SevenNet-l3i5 (machine-learned potential) run on FePt [Pm-3m] (remark: not the ground state) finished: mean atomic volume = 14.4 Å^3/atom [lab value: FePt (P4/mmm): volume = 13.80 Å³/atom (diffraction)]
MACE-MPA-0 (machine-learned potential) run on NbTi3O8 [Pmm2], +1.5% biaxial strain in the (100) plane finished: mean atomic volume = 18.4 Å^3/atom
PBE run on Li2PbSn [P4/mmm] finished: mean atomic volume = 21.6 Å^3/atom
PBEsol run on ordered Ta5Ge2.5Si0.5 [Fmm2], +1.2% biaxial strain in the (001) plane finished: mean atomic volume = 16.4 Å^3/atom
PET-OMat-S (machine-learned potential) run on BaO3Sn [P6_3/mmc] finished: mean atomic volume = 17.1 Å^3/atom [lab value: BaO3Sn (Pm-3m): volume = 13.87 Å³/atom (diffraction)]
PET-OMAD-S (machine-learned potential) run on Fe2Si5 [P4/mmm] finished: mean atomic volume = 12.9 Å^3/atom
r2SCAN+rVV10 run on BGaP2 [P-3m1] finished: mean atomic volume = 14.4 Å^3/atom
PBE+D3(BJ) run on BaLiP [P-62m], +0.8% biaxial strain in the (0001) plane finished: mean atomic volume = 25.3 Å^3/atom
MACE-MPA-0 (machine-learned potential) run on Ni3Cu3Sn2 [Pm] finished: mean atomic volume = 13.6 Å^3/atom
LDA run on ordered Ga0.75Al0.25N [P3m1] finished: mean atomic volume = 11.2 Å^3/atom
PET-MAD-S 1.6 (machine-learned potential) run on AsCoO3 [P4mm], at 5 GPa finished: mean atomic volume = 10.0 Å^3/atom
vdW-DF2 run on AsPt [P6_3/mmc] finished: mean atomic volume = 20.7 Å^3/atom
BKS (force field) run on O2Si [P6_222], -1.5% biaxial strain in the (11-20) plane finished: mean atomic volume = 13.6 Å^3/atom [lab value: unstrained O2Si (P6222): volume = 13.23 Å³/atom (diffraction)]
revTPSS run on BeNi [Pm-3m] finished: mean atomic volume = 8.6 Å^3/atom
PBEsol run on ordered Mg0.5Zn0.5S [P-4m2] finished: mean atomic volume = 21.2 Å^3/atom
PBEsol run on InGaAl2Se6 [R3] finished: mean atomic volume = 21.7 Å^3/atom